DFT results

Crystal & Space group & System & experiment & Theory & Remark & Result \\
\hline
rock-salt CaTe & Fm-3m & -1% biaxial strain in the (001) plane & unstrained CaTe (rocksalt, Fm-3m): bulk modulus = 41.8 GPa & PBEsol & - & bulk modulus 44 GPa \\
sodium azide & R$\bar{3}$m & - & a = 3.63, c = 15.2 Å (NaHF2 type, hexagonal axes), density = 1.846 g/cm³ (hexagonal, 293 K) & PBEsol & - & lattice constant a 3.637 Å; lattice constant c 15.26 Å; density 1.853 g/cm³; mean distance to the nearest neighbour 1.513 Å \\
L12 LaPd$_3$ & Pm$\bar{3}$m & -2.4% biaxial strain in the (001) plane & unstrained LaPd3 (Pm-3m): volume = 18.98 Å³/atom (diffraction) & PBEsol & - & volume 17.5 Å³ per atom \\
rock-salt hafnium(III) nitride & - & - & C44 = 150 GPa (rock salt), Poisson's ratio = 0.25 (cubic), Debye temperature = 421 K (calorimetric) & PBE & - & elastic constant C44 120.1 GPa; Poisson's ratio (Hill average) 0.255; longitudinal speed of sound in a polycrystal 5.945 km/s; transverse speed of sound in a polycrystal 3.411 km/s; elastic Debye temperature 497.5 K \\
tetragonal Ti₂MoCN₂ & I4/mmm & - & - & LDA & - & density of states within about 0.2 eV of the Fermi level 0.430 states/eV per atom \\
tetragonal palladous oxide & - & - & - & PBE & - & shear modulus (Hill average) 35.18 GPa; Young's modulus (Hill average) 98.23 GPa; elastic constant C11 211.9 GPa; elastic constant C12 91.25 GPa; elastic constant C13 141.6 GPa; elastic constant C33 305.4 GPa \\
GaInN2 & R-3m & on the lattice of ScInN2 & - & r2SCAN & - & hole mass (harmonic mean over directions) 0.645 m_e \\
YIn$_2$Cu$_3$O$_6$ & C2/m & - & - & LDA & doubtful: it includes the strain energy of another functional's geometry & formation energy -1.74 eV per atom \\